DFT-PBEsol run on PdHf (#129) finished: atomic volume = 17.7 A^3/atom
SevenNet-0 (machine-learned potential) run on CoRuSc4 (#123), ε_biax = +0.5% in the (001) plane finished: atomic volume = 19.7 A^3/atom
r²SCAN+SOC run on GaPd6Te (P4/mmm) finished: atomic volume = 15.7 A^3/atom
DFT (r2SCAN) run on Rh2MnMg (#225) (remark: not the ground state) finished: atomic volume = 14.3 A^3/atom
hybrid DFT (HSE06) run on Ni3Mo (#223) finished: atomic volume = 11.6 A^3/atom; vs measured: Ni3Mo (Pmmn): volume = 11.90 Å³/atom (diffraction)
DFT-PBEsol run on PbTa3C (#63) finished: atomic volume = 16.6 A^3/atom
DFT-PBEsol run on AlYSc2N4 (#99) finished: atomic volume = 11.6 A^3/atom
PET-OMat-S (machine-learned potential) run on CuTiZr (#65) finished: atomic volume = 17.5 A^3/atom
BEEF-vdW run on AuLa (#62) finished: atomic volume = 28.6 A^3/atom
r²SCAN+D3(BJ) run on KOsOBr4 (C2/m) finished: atomic volume = 25.2 A^3/atom
WC run on Hf5Zr3Si8 (#6) finished: atomic volume = 17.0 A^3/atom
PET-MAD-S 1.6+D3(BJ) (machine-learned potential) run on MgZn3SeTe3 (R3m) finished: atomic volume = 27.5 A^3/atom
DFT (r2SCAN) run on InSbO4 (Cmmm) finished: atomic volume = 12.3 A^3/atom
DFT (r2SCAN) run on Al2InAg3Se6 (#82), at p = 2 GPa finished: atomic volume = 24.9 A^3/atom
SevenNet-0 (machine-learned potential) run on Co6Fe3Al2In (Immm), -0.75% uniaxial strain along [100] finished: atomic volume = 12.1 A^3/atom
DFT-PBEsol run on Zr6GeSb2 (#190) finished: atomic volume = 21.3 A^3/atom